Ni2Al6O11 in P1 by r²SCAN+U => magnetic moment 0.00 μB/atom
BiCaCl$_2$O$_4$P in P-1 by r²SCAN+rVV10 => magnetic moment 0.00 μB/atom
CrPdSe$_3$ in Pm by r²SCAN+rVV10 => magnetic moment 0.01 μB/atom
Bi$_2$Cu$_4$O in P1 by r²SCAN+rVV10 => magnetic moment 0.00 μB/atom
zinc aluminate spinel by DFT-HSE06 => magnetic moment 0.00 μB/atom
Cu3Ta7O19 in P63/m by DFT-r2SCAN => magnetic moment 0.00 μB/atom
Co$_4$GeNb$_5$ in Imma by DFT-r2SCAN => magnetic moment 0.29 μB/atom
CrO$_6$OsSr$_2$ in C2/m by r²SCAN+U => magnetic moment 0.00 μB/atom [experimental value: CrO6OsSr2 (R-3): saturation moment per atom 0.022 μB (polycrystal, 4.5 K, vibrating-sample magnetometry up to 35 T)]
As$_4$Co$_3$Sn$_3$ in Im-3m by r²SCAN+rVV10 => magnetic moment 0.25 μB/atom
CCaCo$_3$ in Pm-3m by DFT-r2SCAN => magnetic moment 0.00 μB/atom
B$_9$Lu$_5$O$_{21}$ in P2/c by DFT-r2SCAN => magnetic moment 0.00 μB/atom
Cu$_2$MoO$_3$ in C2/m by DFT-r2SCAN (remark: the magnetic order is undecided) => magnetic moment 0.17 μB/atom
AgAlCrTaVW in P4mm by DFT-r2SCAN => magnetic moment 0.02 μB/atom
ferrous sulfide in I-4m2 by DFT-r2SCAN (remark: the magnetic order is undecided) => magnetic moment 0.00 μB/atom
Co$_5$Zn$_4$ in I4/mmm by DFT-r2SCAN => magnetic moment 0.89 μB/atom
Mn3Fe3Sc4Ga2O18 in Cm by r²SCAN+U (remark: the magnetic order is undecided) => magnetic moment 0.30 μB/atom